Volume, by material and method

Cs2DyCl5 (Pnma): expt.: 34.08 Å³/atom (diffraction) | calculated: r2SCAN+rVV10 32.76 Å³/atom
ErCoSn (Pnma): expt.: 19.81 Å³/atom (diffraction) | calculated: r²SCAN 20.4 Å³/atom; PBE 19.65 Å³/atom
C2H5N3OS (P21/c): expt.: 10.41 Å³/atom (100 K, diffraction); 10.65 Å³/atom (293 K, diffraction); 10.42 Å³/atom (90 K, diffraction) | calculated: r2SCAN+rVV10 10.12 Å³/atom
YbAu4 (I4/m): expt.: 18.13 Å³/atom (diffraction) | calculated: r²SCAN 19.06 Å³/atom; PBE 19.61 Å³/atom; r2SCAN+rVV10 18.63 Å³/atom
FeB (Pnma): expt.: 8.23 Å³/atom (300 K, diffraction) | calculated: LDA 7.523 Å³/atom; PBEsol 7.733 Å³/atom; CHGNet 0.3.0 (machine-learned potential) 7.992 Å³/atom
C4H4O4 (P21/c): expt.: 9.78 Å³/atom (180 K, diffraction) | calculated: r2SCAN+rVV10 9.03 Å³/atom
Ca3GeN (Pm-3m): expt.: 21.53 Å³/atom (diffraction) | calculated: LDA 20.66 Å³/atom; r²SCAN 22.01 Å³/atom; PBEsol 21.51 Å³/atom
C22H18 (P-1): expt.: 8.83 Å³/atom (293 K, diffraction) | calculated: r2SCAN+rVV10 8.16 Å³/atom